First-principles data

Within r2SCAN+U, GaF3 (space group P6322) is found to have a volume of 10.8 Å³/atom. Experiment gives GaF3 (R-3c) a volume of 11.77 Å³/atom (293 K, diffraction).
SrW₅Si₃ (space group P4/nmm) was studied in DFT (r2SCAN), where its volume equals 17.0 Å³/atom.
WCu₃ (space group P3̄) was studied in DFT (r2SCAN), where its volume equals 12.8 Å³/atom.
Within DFT (r2SCAN), BaB₆ (space group Pm3̄m) is found to have a volume of 11.1 Å³/atom. Experimentally, it has a volume of 11.11 Å³/atom (diffraction).
SrAl₃B (space group P4mm) was studied in DFT (r2SCAN), where its volume equals 19.5 Å³/atom.
CaMnAl2O6 (space group R-3m) was studied in r2SCAN+U, where its volume equals 11.6 Å³/atom.
Within r2SCAN+rVV10, MgWSe₄ (space group I4̄) is found to have a volume of 28.8 Å³/atom.
BiAl₃Te₃ (space group Cmc2₁) was studied in r2SCAN+rVV10, where its volume equals 32.0 Å³/atom.
Within DFT (r2SCAN), Cu₂RuWO₆ (space group Pc) is found to have a volume of 11.2 Å³/atom.
Within r2SCAN+rVV10, Sn₂VO₄F (space group P1̄) is found to have a volume of 12.1 Å³/atom.
Fe8NiRh7 (space group Pm-3m) was studied in DFT (r2SCAN), where its volume equals 13.2 Å³/atom.
Ag₂Fe₂ZrO₅ (space group C2/m) was studied in r2SCAN+U, where its volume equals 13.6 Å³/atom.
Co₄As₁₁Te (space group Cm) was studied in DFT (r2SCAN), where its volume equals 17.9 Å³/atom.
Within r2SCAN+rVV10, RuPS₃ (space group C2/m) is found to have a volume of 18.2 Å³/atom.
Nb₅Mn₃ (space group Im3̄m) was studied in DFT (r2SCAN), where its volume equals 15.1 Å³/atom.
Co2IrO4 (space group Pmn21) was studied in r2SCAN+U, where its volume equals 11.3 Å³/atom.
Within DFT (r2SCAN), A15 Nb₃In is found to have a volume of 18.7 Å³/atom. As measured, it has a volume of 18.64 Å³/atom (diffraction).
Within hybrid DFT (HSE06), Al₄GeO₈ (space group P2₁/c) is found to have a volume of 8.6 Å³/atom.
Within SCAN, TeO3 (space group R-3c) is found to have a volume of 11.5 Å³/atom. In the lab, it shows a volume of 11.27 Å³/atom (diffraction).
Ba₂In₂SnN₄ (space group P4/mmm) was studied in DFT (r2SCAN), where its volume equals 24.1 Å³/atom.
Within DFT (r2SCAN), YMo₄N₅ (space group P4/mmm) is found to have a volume of 11.9 Å³/atom.
In₂MoO₆ (space group Pbcn) was studied in DFT (r2SCAN), where its volume equals 12.1 Å³/atom.
NiGa₂Sb₃ (space group Pm) was studied in r2SCAN+rVV10, where its volume equals 24.4 Å³/atom.
AgSbTe2 (space group R-3m) was studied in r2SCAN+rVV10, where its volume equals 27.8 Å³/atom. When AgSbTe2 (P4/mmm) is measured, the volume is 27.91 Å³/atom (293 K, diffraction).